PET-MAD-S 1.6 (machine-learned potential) predicts that Mo$_2$W$_2$ZrHf [No. 44] has an energy of formation of -0.1 eV/atom.

PET-OMat-S (machine-learned potential) gives Ni$_6$FeMn [No. 123] a lowest optical phonon at the zone centre (negative if imaginary) of 156.3 cm⁻¹.

WC predicts that MnVHf [No. 74] ([001] axis strained uniaxially by +1%) has a density of states within about 0.2 eV of the Fermi level of 0.658 states/eV per atom, an energy relative to the unstrained cell of 0.686 meV/atom and a uniaxial stress, positive in tension of 1.585 GPa.

DFT-LDA gives zirconium(IV) telluride (ZrTe$_2$) [No. 164] (-2% equibiaxial strain in (0001)) a theoretical band gap of 0.0 eV.

rSCAN predicts that MoNb$_2$TiN$_4$ [No. 156] (+1% equibiaxial strain in (11$\bar{2}$0)) has a density of states within about 0.2 eV of the Fermi level of 0.358 states/eV per atom.

SevenNet-0 (machine-learned potential) predicts that PtSnS$_3$Se [No. 46] (remark: without LO-TO splitting) has a top optical phonon of 313 cm-1.

r2SCAN+rVV10 predicts that Ta2AsP [Imm2] (+1% uniaxial strain along [010], other dimensions held) has a density of states within about 0.2 eV of the Fermi level of 0.131 states/eV per atom.

GGA-PBEsol predicts that Al$_3$Cu$_2$Ir [No. 42] has an energy of formation of -0.2 eV/atom.

GGA-PBE predicts that niobium iron antimonide half-Heusler has a lowest optical phonon at the zone centre (negative if imaginary) of 200.9 cm⁻¹.

rSCAN gives In2Al3As5 [R3m] a mean electron mass of 0.09 m_e.

HSE06@PBE gives a 2D slab of germanium(II) selenide (GeSe) (+1.6% in-plane uniaxial strain perpendicular to the shortest lattice vector) (remark: doubtful) an electron affinity of 3.6 eV.

r2SCAN meta-GGA gives Al$_2$Nb$_3$Hf$_3$C$_4$ [No. 156] (external pressure of 2 GPa) a density of states within about 0.4 eV of the Fermi level of 0.302 states/eV per atom.

GGA-PBEsol predicts that cobalt(II) aluminate spinel has a largest spin moment on one atom of 2.503 μB. When it is measured, the ordered moment is 1.9 μB (spinel, for Co, collinear, along [001]).

vdW-DF-C09 gives bismuth iron oxide (BiFeO$_3$) [No. 160] a largest spin moment on one atom of 3.642 μB. As measured, BiFeO3 (perovskite, R3c) has an ordered moment of 3.7 μB (for Fe, neutron diffraction).

HSE03 gives a 2D slab of InSbSeTe$_2$ (lattice parameters set to BiSbSeTe$_2$ values) (remark: doubtful) an ionization energy of 5.4 eV.

r2SCAN meta-GGA gives GaZn$_2$CuS$_4$ [No. 121] ([001] axis strained uniaxially by -1%) a hole mass (harmonic mean over directions) of 0.543 m_e, an energy relative to the unstrained cell of 0.388 meV/atom and a uniaxial stress, positive in tension of -0.632 GPa.

GGA-PBEsol predicts that Mo$_2$TiHf [No. 10] (external pressure of 1.5 GPa) has a volume of 16 Å³/atom.

r2SCAN meta-GGA gives GeBiSbSe$_4$ [No. 119] (remark: doubtful: it includes the strain energy of another functional's geometry) an energy of formation of -0.2 eV/atom.

PET-OMat-S (machine-learned potential) predicts that InGa$_5$P$_6$ [No. 156] has a bulk modulus of 72 GPa.

GGA-PBEsol gives SnCd4SeTe4 [R3m] an energy of formation of -0.3 eV/atom.

GGA-PBE gives LuAgO$_2$ [No. 166] a mean electron mass of 0.24 m_e.

DFT-LDA gives GeWO5 [I4mm] a mean electron mass of 1.05 m_e.

HSE06@PBE gives h-boron nitride (-1% equibiaxial strain in (0001)) a theoretical smallest direct gap of 4.896 eV. Experimentally, BN (hexagonal (layered), P63/mmc) has a smallest direct gap of 6.42 eV (film, 300 K, photocurrent excitation spectroscopy).

WC gives K$_2$ClBr [No. 166] (lattice parameters set to Tl$_2$ClBr values) a theoretical band gap of 4.7 eV.

GGA-PBEsol predicts that ReMg$_4$N$_4$ [No. 215] (-1.5% equibiaxial strain in (001)) has a density of 5.143 g/cm³, a mean distance to the nearest neighbour of 2.053 Å, a shortest distance from Mg to its first shell of neighbours of 2.091 Å, a longest distance from Mg to its first shell of neighbours of 2.433 Å and a strain normal to the (001) plane of 1.002 %.

GGA-PBEsol predicts that SnHfPb$_2$O$_6$ [No. 107] has a hole mass (harmonic mean over directions) of 0.661 m_e.

SevenNet-0 (machine-learned potential) gives CoPtFe$_2$ [No. 139] an energy of formation of -0.1 eV/atom.

GGA-PBEsol gives Y2Se2HI [Pmm2] (+1.5% biaxial strain in the (010) plane) a longest distance from I to its first shell of neighbours of 2.988 Å and a strain normal to the (010) plane of -0.357 %.

PET-OMat-S (machine-learned potential) gives α-MgPd$_3$ an energy of formation of -0.5 eV/atom.

PET-MAD-S 1.6 (machine-learned potential) gives InMgLi$_2$ [No. 225] an energy of formation of -0.3 eV/atom.

GGA-PBEsol gives Ru3Ge2 [P-6m2] a volume of 15 Å³/atom.

DFT-LDA predicts that Ta$_3$SiC$_4$ [No. 215] (remark: doubtful: it includes the strain energy of another functional's geometry) has an energy of formation of 0.1 eV/atom.